DFT results

HfIr2In (No. 139), (100) facet, slab thickness = 8.6 Å / r2SCAN / density of states within about 0.2 eV of the Fermi energy 0.502 states/eV per atom
KHBr2 (No. 194), (11-20) facet, slab thickness = 10.2 Å / HSE06 / calculated smallest valence-to-conduction band gap at the same k-point 5.559 eV
HfZrSn2S8 (No. 119) / r²SCAN+D3(BJ)-ATM / atomic volume 23.5 Å³ per atom
CaLa3Se4 (No. 221), neutral point defect Se_Ca, simulation box of 32 atoms / r²SCAN+D3(BJ)-ATM / density of states within about 0.4 eV of the Fermi energy 0.349 states/eV per atom
Ti2W7 (No. 164) / LDA / density of states within about 0.4 eV of the Fermi energy 0.708 states/eV per atom
IrCo6Ni5 (Immm), (001) surface, 5.2 Å film / r2SCAN / density of states within about 0.2 eV of the Fermi energy 0.727 states/eV per atom / degree of spin polarisation around EF -63.69 % / max. atomic spin moment ms 2.155 μB
hexagonal InGaO3, point defect Te_In, substitution level 1/6 / r2SCAN / unit cell dimension a 3.357 angstrom / c 12.12 angstrom / avg. dopant–NN distance (6 neighbors) 2.202 angstrom / ΔV_atom/V_atom 2.088 %
Y3NiAl3 (No. 2), neutral point defect Ni_i, pure-element reservoirs, 28-atom supercell / r²SCAN+rVV10 / defect formation enthalpy ΔHf 0.08 eV
TaFe4Al3 (No. 123), (110) facet, slab thickness = 6.2 Å / HSE06 / electron work function 4.68 eV
Mg2LaPd (No. 63), point defect Al_Mg, substitution level 1/12 / optPBE-vdW / density of states within about 0.4 eV of the Fermi energy 0.589 states/eV per atom
Yb2CN2O2 (No. 164), point defect B_C, substitution level 1/4 / HSE06 / energy of substitution 1.04 eV
Sc2InN3 (No. 47), point defect Cd_In, substitution level 1/4 / HSE06 / calculated largest energy gap near the Fermi level 1.429 eV / calculated occupied-unoccupied gap 0.000 eV
L12 Fe3Ga, point defect Ru_Ga, substitution level 1/8 / AM05 / density of states within about 0.4 eV of the Fermi energy 0.868 states/eV per atom / degree of spin polarisation around EF -23.25 % / total magnetization of the cell 54.24 μB / max. atomic spin moment ms 2.344 μB
LaZrN2 (R-3m), P substituting for N, 1 in 14 / PBEsol / density of states within about 0.4 eV of the Fermi energy 0.278 states/eV per atom
Na2CdSiSe4 (No. 121) / HSE06+BSE / 589 nm refractive index with excitonic contributions included 2.764
AgC4N3 (Ima2), Pt substituting for Ag, 1 in 6 / r²SCAN+D3(BJ) / unit cell dimension a 8.470 angstrom / length of lattice vector b 9.921 angstrom / c 5.644 angstrom / avg. dopant–NN distance (3 neighbors) 1.996 angstrom / ΔV_atom/V_atom -1.176 %
scheelite-type LuVO4 / r2SCAN / calculated Eg 2.94 eV; vs experiment: LuVO4 (I41/amd): optical gap = 3.76 eV (at an unstated temperature, by optical absorption, on a single crystal)
LaHfNO2 (I212121), C substituting for N, 1 in 6 / PBEsol (remark: doubtful: the moment doesn't fit the electron count, so bands are partly filled on this k-mesh) / total magnetization of the cell 0.625 μB / max. atomic spin moment ms 0.275 μB
Ta5B2P (Fmmm), Co substituting for Ta (4-fold site), 1 in 20 / HSE06 / energy of substitution 0.78 eV
RuNi2Cu (P-6m2), (11-20) surface, 5.1 Å film / HSE06 / magnetic moment per atom 0.88 μB/atom
cubic InN / PBE0 / calculated largest energy gap near the Fermi level 1.119 eV / calculated occupied-unoccupied gap 1.119 eV; vs experiment: band gap = 0.61 eV (zincblende, direct)
sudovikovite (PtSe2), point defect Sc_Pt, substitution level 1/9 / rev-vdW-DF2 (remark: doubtful: it includes the strain energy of another functional's geometry) / energy of substitution -2.46 eV
TiTaRu2 (No. 65), neutral point defect V_Ta (next to 8 Ru, 4 Ta and 2 Ti), simulation box of 24 atoms / AM05 / density of states within about 0.4 eV of the Fermi energy 0.465 states/eV per atom
ScCoCuIn (No. 216), neutral point defect Co_Sc, simulation box of 32 atoms / r2SCAN / mean outward displacement of first-shell atoms from the defect site -0.159 angstrom / maximum displacement of a host atom from its unrelaxed position 0.173 angstrom